compound; space group; case; theory; remark; cell volume per atom [A^3/atom]; expt.
Y3Pd2In3; P-62m; ε_biax = -2.4% in the (0001) plane; rMS-RPBEl; -; 23; -
ζ-Ta4C3; R-3m; -; DFT-HSE06; -; 12; -
In2Ga3N5; Cm; -; vdW-DF2; -; 14; -
NiCu3; Pmm2; -; EAM (force field); -; 12; -
thorium(IV) selenide; P4/nmm; -; DFT-r2SCAN; -; 26; ThSe2 (Pnma): volume 25.41 Å³/atom (diffraction)
Cu2HgGeTe4; Aem2; -; PET-MAD-S 1.6 (machine-learned potential); -; 29; -
TiNb3S8; P-3m1; -3% biaxial strain in the (0001) plane; GFN1-xTB (tight binding); doubtful: it relaxed to a cell whose proportions differ from the given one's by over 8%; 15; -
CdO; Pm-3m; at 12 GPa; DFT (LDA); -; 11; CdO (Fm-3m) at ambient pressure: volume 12.95 Å³/atom (diffraction)
PdCo2Pt5Ni2; P2/m; -; DFT-r2SCAN; -; 14; -
scandium monoantimonide; P63/mmc; hexagonal wurtzite as starting point; DFT (LDA); -; 29; ScSb (Fm-3m): volume 25.05 Å³/atom (diffraction)
Ba2ZnF6; I4/mmm; -; DFT-HSE06; -; 15; -
strontium tin oxide; Imma; +1.2% [010] uniaxial strain; DFT-PBEsol; -; 13; unstrained SrSnO3 (Pnma): volume 13.13 Å³/atom (diffraction)
MgScTi4Co6; I4/mmm; under 15 GPa; CHGNet 0.3.0 (machine-learned potential); -; 12; -
AgAlIBr3; P1; -; DFT-PBEsol; -; 34; -
Hf3PtSe8; P-1; ordered variant in C2/m; rev-vdW-DF2; -; 24; -
Hf3Zr2C4N; R3m; -; DFT-r2SCAN; -; 13; -
chalcopyrite AISe; I-42d; -; DFT (LDA); -; 26; volume 27.27 Å³/atom (diffraction)
Ir5Ni2Si2Ge2; P3m1; -; MACE-MPA-0 (machine-learned potential); -; 14; -
CClN; Pmmn; -; rVV10; -; 19; volume 21.63 Å³/atom (diffraction)
tetragonal tungstic oxide; P4/ncc; +3.6% [100] uniaxial strain; DFT-PBEsol; -; 14; unstrained WO3 (P4/ncc): volume 13.74 Å³/atom (diffraction)
Ga7P2As3Sb2; Cm; under 1 GPa; DFT-PBEsol; -; 23; -
Ni3Sn; Fm-3m; under 4 GPa; DFT-PBEsol; -; 12; Ni3Sn (Fm-3m) at ambient pressure: volume 13.37 Å³/atom (diffraction)
zincblende mercury(II) selenide; F-43m; -; DFT (LDA); -; 28; volume 28.15 Å³/atom (diffraction)
BaPdZn3; Pm-3m; under 4 GPa; DFT-PBEsol; -; 22; -